Calculated properties

We ran MACE-MPA-0+D3(BJ) (machine-learned potential) on tetragonal beta-bismuth oxide (+1% strain applied along the [110] axis) and found that its volume is 18 Å³/atom. In experiments on unstrained Bi2O3 (P-421c), the volume is 16.91 Å³/atom (diffraction). When Pb₂Y₂ZnW₂O₁₂ in R3̄, No. 148 ((0001) plane strained biaxially by +0.5%) is calculated with DFT-r2SCAN, the hole mass (harmonic mean over directions) is 0.986 m_e, the energy relative to the unstrained cell is 0.512 meV/atom and the mean in-plane stress, positive in tension is 1.477 GPa. We ran GFN1-xTB (tight binding) on Ir8Ni in I4/mmm (remark: without LO-TO splitting) and found that its highest zone-center phonon is 156 cm-1. We ran DFT (LDA) on sodium mercury gallium sulfide (NaHg₂GaS₄) in I4̄2m, No. 121 ((001) biaxial strain, ε_∥ = +2.25%, ε_⊥ = 0) and found that its electron effective mass is 0.10 m_e.